[GGA-PBEsol] Ga2TeS5 (space group P1): bulk elastic modulus = 20 GPa
[HSE] In5AlN3P3 (space group P3m1): ΔH_f = -0.09 eV per atom
[HSE] HgCd4STe4 (space group R3m), +1.6% biaxial strain in the (0001) plane: cell volume per atom = 33.9 Å3/atom
[HSE] Ba4SSe3 (space group P4/mmm), on the lattice of Sr4SSe3: theoretical minimum vertical band gap = 2.427 eV
[PBEsol+U] PrScSi (space group I4/mmm): electronic density of states near the Fermi level (within about 0.2 eV) = 0.939 states/eV per atom, spin polarisation near the Fermi level = 23.13 %, maximum local spin moment = 2.187 μ_B
[r²SCAN] LiCd2AlSe4 (space group I-4), at 4 GPa: min. optical phonon freq. at Γ (imag. as negative) = 43.91 cm-1, average ε_∞ = 5.474, directionally averaged long-wavelength refractive index = 2.340, refractive index difference n_e − n_o = -0.038
[GGA-PBEsol] bismuth oxysulfide (space group P-3m1), -2% biaxial strain in the (0001) plane: theoretical E_g = 1.55 eV
[r²SCAN] barium orthovanadate (space group R-3m), -1.5% uniaxial strain along [1-100]: static ε_r = 18.3; vs lab value: unstrained Ba3V2O8 (R-3m): static permittivity 13 (ceramic, at microwave frequency)
[MACE-MPA-0 (machine-learned potential)] TiTaNbAl9 (space group Fmm2): VRH shear modulus G = 106.2 GPa, Hill Young's modulus E_H = 257.6 GPa, Poisson's ratio ν_H in the Hill approximation = 0.213, longitudinal sound speed in the polycrystalline material = 7.582 km s⁻¹, transverse sound velocity v_t of the polycrystalline aggregate = 4.576 km s⁻¹, Debye temperature from elastic constants = 605.3 K
[SCAN+rVV10] barium telluride (space group R3m): cell volume per atom = 43.5 Å3/atom; vs lab value: BaTe (Fm-3m): volume 42.62 Å³/atom (diffraction)
[GGA-PBEsol] ZrTaTi2Ge2 (space group P4mm): theoretical E_g = 0.00 eV
[HSE06+D3(BJ)] gold difluoride (space group Cmce), +2% uniaxial strain along [001]: theoretical E_g = 0.00 eV
[HSE] TiPtCu4 (space group F-43m): electronic density of states near the Fermi level (within about 0.2 eV) = 0.246 states/eV per atom
[HSE] M'-YTaO4 (space group P2/c), +3% shear strain between [010] and [100]: theoretical minimum vertical band gap = 6.121 eV, strain energy = 2.547 meV atom⁻¹, shear stress = 2.209 GPa; vs lab value: unstrained YTaO4 (C2/c): optical gap 5.0 eV (single crystal, absorption edge from Tauc plots of polarized transmittance)
[GGA-PBEsol] BaCa2Pb3S6 (space group C2/m): bulk elastic modulus = 56 GPa
[GGA-PBEsol] lithium gallium sulfide (space group I-42d): static ε_r = 7.8
[GGA-PBEsol] SnHgS2 (space group C2): ΔH_f = -0.26 eV per atom
[GGA-PBEsol] PtSn3S8 (space group R-3m) (remark: doubtful): average ε_∞ = 7.883, lattice thermal conductivity at 300 K, averaged over x, y and z = 8.769 W/m·K, κ_L (⊥ c, 300 K) = 7.835 W/m·K, κ_L along the c axis at 300 K = 10.64 W/m·K, κ_l,avg (300 K, no isotope scattering) = 8.932 W/m·K, directionally averaged long-wavelength refractive index = 2.808
[MACE-MPA-0 (machine-learned potential)] akimotoite (MgSiO3) (space group R-3): min. optical phonon freq. at Γ (imag. as negative) = 265.5 cm-1
[SG4] Ga2AlN2As (space group P3m1), at 6 GPa: electronic density of states near the Fermi level (within about 0.4 eV) = 0.166 states/eV per atom
[DFT-LDA] HfSe2Cl2 (space group P-1): ΔH_f = -1.49 eV per atom
[MACE-MPA-0 (machine-learned potential)] B1 zirconium mononitride, -2.4% biaxial strain in the (111) plane: strain energy = 18.23 meV atom⁻¹, ⟨σ_∥⟩ (tension positive) = -10.23 GPa
[DFT-LDA] 3R-tantalum(IV) sulfide: cell volume per atom = 18.3 Å3/atom; vs lab value: TaS2 (Fmm2): volume 35.06 Å³/atom (diffraction)
[SOGGA11] K2BeGeTe4 (space group I-4), +3% biaxial strain in the (001) plane: average ε_∞ = 7.131, directionally averaged long-wavelength refractive index = 2.670